Computed values

We ran r2SCAN+D3(BJ) on In2Ga2SSe5 (Cm, #8) and found that its average volume per atom is 23.9 Å³ per atom.
When Na2CO3 (P63/mmc) is calculated with PBEsol, the average volume per atom is 12.3 Å³ per atom. In experiments on Na2CO3 (C2/m), the volume is 11.56 Å³/atom (295 K, diffraction).